Simulation summary

| Formula | Symmetry | Functional | V/N [A^3/atom] | observed |
|---|---|---|---|---|
| silica | C222 | r²SCAN | 17.4 | volume = 17.31 Å³/atom (diffraction) |
| La2CdIn | Fm-3m | r²SCAN | 30.9 | - |